DFT results

## orthorhombic Ga$_2$AlAs$_3$ [C222]
DFT-PBEsol results
G$_{VRH}$: 41.78 GPa
VRH Young's modulus: 104.6 GPa
ν$_{VRH}$: 0.252
calculated Vickers hardness (empirical relation): 6.309 GPa
longitudinal acoustic velocity (polycrystalline average): 5.149 km/s

## RhSnTe [P21/c], at 0.5 GPa
PET-OMat-S (machine-learned potential) results
atomic volume: 22.9 Å³ per atom

## trigonal Zr$_3$PtS$_6$Se$_2$ [P3m1], -4.5% biaxial strain in the (0001) plane, other dimensions held
HSE06+D3 results
theoretical minimum direct band gap: 1.708 eV
energy difference ΔE with respect to the unstrained lattice: 55.13 meV per atom
average in-plane stress (σ$_{xx}$ + σ$_{yy}$)/2 (tensile > 0): -9.152 GPa

## Ni2SiO4 [Fd-3m], +3% biaxial strain in the (001) plane, other dimensions held
DFT-PBEsol results
highest spin moment of any atom: 1.560 Bohr magnetons
energy difference ΔE with respect to the unstrained lattice: 23.35 meV per atom
average in-plane stress (σ$_{xx}$ + σ$_{yy}$)/2 (tensile > 0): 12.94 GPa
lab value: unstrained Ni2SiO4 (Pnma): ordered moment = 2.08 μB (for Ni, 2 K, neutron powder diffraction)

## Sr2YScAu4Zn4 [C2/m]
r2SCAN+rVV10+SOC results
electronic density of states near the Fermi level (within about 0.4 eV): 0.611 states/eV per atom

## hexagonal WSe$_2$ [P$\bar{6}$m2]
DFT (LDA) results
direction-averaged hole mass m$_h$ (harmonic mean): 0.985 m0
lab value: WSe2 (1H monolayer, P63/mmc): hole mass = 0.42 m_e (monolayer, doped, scanning SET compressibility)

## Fe2CoPt [I4/mmm]
DFT-r2SCAN results
electronic density of states near the Fermi level (within about 0.2 eV): 0.866 states/eV per atom
Fermi-surface average of v$_F$: 3.664 10⁵ m/s
spin polarization near E$_F$: -69.73 %
highest spin moment of any atom: 2.982 Bohr magnetons

## cubic TaC [F$\bar{4}$3m]
DFT-PBEsol results
atomic volume: 13.8 Å³ per atom
lab value: TaC (Fm-3m): volume = 11.04 Å³/atom (diffraction)

## orthorhombic AuCu$_5$Sn$_2$ [Pmm2]
HSE12s results
theoretical E$_g$: 0.00 eV

## tetragonal Ag$_5$Zn$_4$Al [P4/mmm]
PET-OMAD-S (machine-learned potential) results
atomic volume: 15.3 Å³ per atom

## monoclinic RhSi [C2/m]
DFT-PBEsol results
atomic volume: 12.9 Å³ per atom
lab value: RhSi (P21/c): volume = 13.04 Å³/atom (diffraction)

## Mg2Cd3Te5 [I-4m2]
CHGNet 0.3.0 (machine-learned potential) results
elastic constant C$_{44}$: 4.50 GPa
ν$_{VRH}$: 0.453
longitudinal acoustic velocity (polycrystalline average): 2.942 km/s
speed of sound (shear waves, polycrystal): 0.866 km/s
Θ$_D$ (elastic): 89.49 K

## AuPTe2 [Pm]
r2SCAN+D3(BJ) results
D$_{calc}$: 7.041 g/cm³
nearest-neighbor distance averaged over all atoms: 2.396 angstrom
lattice constant a: 5.649 angstrom
c-axis length: 6.058 angstrom
cell angle beta (conventional cell): 112.6 degrees
average distance from the Te site to its first coordination shell: 2.513 angstrom

## Cd6InSb [I4/mmm]
DFT-r2SCAN results
theoretical E$_g$: 0.00 eV

## monoclinic Na$_2$Se$_5$ [C2/m]
WC results
atomic volume: 25.1 Å³ per atom

## tetragonal Ba$_2$Cu$_2$PSbF$_2$ [P4mm]
SevenNet-l3i5 (machine-learned potential) results
compression modulus: 58 GPa

## Ag5Si [Amm2], +2% uniaxial strain along [100]
SCC-DFTB (tight binding) results
electronic density of states near the Fermi level (within about 0.2 eV): 0.385 states/eV per atom
energy difference ΔE with respect to the unstrained lattice: 2.237 meV per atom
uniaxial stress (tension positive): 1.892 GPa

## cubic BaCaRuGaO$_6$ [F$\bar{4}$3m]
SCAN results
remark: not the ground state
highest spin moment of any atom: 1.940 Bohr magnetons

## monoclinic Ba$_2$Au$_2$Sn [C2/c]
SevenNet-0 (machine-learned potential) results
lowest zone-centre optic mode frequency (negative when imaginary): 27.23 1/cm

## LiSc4Ru2 [R-3m]
DFT-PBEsol results
lowest zone-centre optic mode frequency (negative when imaginary): 96.57 1/cm

## tetragonal RuPt [P4/mmm], +3.38% shear strain between [001] and [100]
GW (G0W0@PBE) results
theoretical E$_g$: 0.00 eV

## rhombohedral Li$_2$MgC$_2$O$_6$ [R$\bar{3}$]
MACE-MPA-0 (machine-learned potential) results
remark: without LO-TO splitting
highest optical phonon frequency at Γ: 1380 1/cm

## monoclinic C$_6$H$_8$N$_2$O$_4$S [P2$_1$/m]
rVV10 results
conduction-band effective mass: 2.78 m0

## tetragonal Co$_5$Al$_4$Si [P4/mmm]
DFT-HSE06 results
magnetic moment: 0.25 μ_B/atom

## HfNbCGe [P-3m1], -2.4% biaxial strain in the (11-20) plane
PET-OMat-S (machine-learned potential) results
atomic volume: 14.8 Å³ per atom

## cubic TaFe$_4$Zn [F$\bar{4}$3m]
DFT-r2SCAN results
elastic constant C$_{44}$: 111.4 GPa
highest spin moment of any atom: 2.219 Bohr magnetons
ν$_{VRH}$: 0.264
longitudinal acoustic velocity (polycrystalline average): 5.436 km/s
speed of sound (shear waves, polycrystal): 3.077 km/s
Θ$_D$ (elastic): 436.4 K

## tetragonal AuTlTe$_2$ [I$\bar{4}$2d]
DFT-r2SCAN results
electronic density of states near the Fermi level (within about 0.2 eV): 0.139 states/eV per atom

## tetragonal LiAgCrO$_4$ [I$\bar{4}$]
DFT-r2SCAN results
E$_{form}$: -1.59 eV atom⁻¹

## rhombohedral Sr$_2$NCl [R$\bar{3}$m], on the lattice of Ca2NCl
DFT-r2SCAN results
conduction-band effective mass: 0.44 m0

## tetragonal Lu$_2$NbVO$_8$ [I$\bar{4}$m2]
DFT-PBEsol results
atomic volume: 13.2 Å³ per atom

## La3NbO7 [Pnma], -2.4% biaxial strain in the (100) plane
r2SCAN+SOC results
remark: doubtful
conduction-band effective mass: 1.69 m0

## Cu2Co2In3Sn [Pmm2]
MACE-MPA-0 (machine-learned potential) results
atomic volume: 17.5 Å³ per atom